{"compound": "Rb2SiSb2", "space_group": "No. 72", "system": "+1% biaxial (010) strain at constant perpendicular cell length", "method": "DFT-HSE06", "computed energy gap [eV]": 1.19}
{"compound": "1T-TiTe2", "space_group": "No. 164", "system": "(11-20) plane strained biaxially by -1%", "method": "mBEEF", "computed energy gap [eV]": 0.00, "observed": "unstrained TiTe2 (P-3m1): band gap 0 eV (metallic, no gap)"}